Q: What does PET-OMAD-S (machine-learned potential) give for Pb<sub>2</sub>InVO<sub>6</sub> (P4/mmm, tetragonal)?
A: The volume is 13 Å³ per atom.

Task: estimate the GGA-PBE result for Na<sub>2</sub>PtO<sub>3</sub> (Fddd, orthorhombic) (-1% (001) biaxial strain).
Answer: volume 11 Å³ per atom
Measurements on unstrained Na2PtO3 (Fddd) find a volume of 11.17 Å³/atom (diffraction).

Q: What does GGA-PBEsol give for RuNiGeSi (Pmn2<sub>1</sub>, orthorhombic)?
A: The formation energy is -0.5 eV per atom.

Task: estimate the LDA result for CrNb<sub>3</sub>C<sub>2</sub>N<sub>2</sub> (P-6m2, hexagonal) (remark: not the ground state).
Answer: density of states within about 0.2 eV of the Fermi level 0.600 states/eV per atom, spin polarisation near the Fermi level 12.53 % and largest spin moment on one atom 1.449 μB